crystal; space group; system; method; remark; result; observed
ordered InP0.875As0.125; Fmm2, No. 42; -; PBEsol+D3; doubtful: it includes the strain energy of another functional's geometry; heat of formation -0.21 eV per atom; -
Mn4GeTe5; R-3m, No. 166; -; r2SCAN+rVV10; not the ground state; "electronic density of states near the Fermi level (within about 0.2 eV) 0.124 states/eV per atom; near-E_F spin polarization 87.82 %; highest spin moment of any atom 4.710 μ_B"; -
Nb2Ru5; R-3m; -; PET-OMAD-S (machine-learned potential); -; average volume per atom 14.5 Å3/atom; -
Mg2PbH6; P-31m; -; HSE06 hybrid DFT; -; bulk modulus B 42 GPa; -
Sr2RuAuZn6; C2/m, No. 12; -; WC; -; heat of formation -0.11 eV per atom; -
InAl3SbAs3; P3m1, No. 156; (0001) plane strained biaxially by +1%; r2SCAN meta-GGA; -; theoretical bandgap 0.85 eV; -
Ti3NbRu2; P4/mmm, No. 123; -; r2SCAN-L; -; average volume per atom 15.5 Å3/atom; -
LaScO3; Imma, No. 74; same cell size and shape as LaYO3; r2SCAN meta-GGA; -; theoretical smallest direct gap 4.073 eV; unstrained LaScO3 (Pnma): band gap 6.0 eV (onset of optical conductivity)
CsHN2MoO9; P21/c, No. 14; -; mBEEF; -; theoretical smallest direct gap 3.810 eV; -
Ta2TiCo9; R3m, No. 160; -; revTPSS; doubtful: it includes the strain energy of another functional's geometry; heat of formation -0.23 eV per atom; -
HfSiO4; Cmmm, No. 65; -; MACE-MPA-0 (machine-learned potential); -; heat of formation -3.10 eV per atom; HfSiO4 (hafnon (zircon structure), I41/amd): formation enthalpy -3.5422 eV/atom (298 K, drop solution calorimetry)
InAl4As4Sb; I-4m2, No. 119; -; LAK; -; "onset energy of strong light absorption (abs. coeff. 10/μm) 2.646 eV; reflectance (589 nm) 29.89 %; n at 589 nm 3.408; k at 589 nm 0.111; n at 193 nm 1.257; k at 193 nm 2.661"; -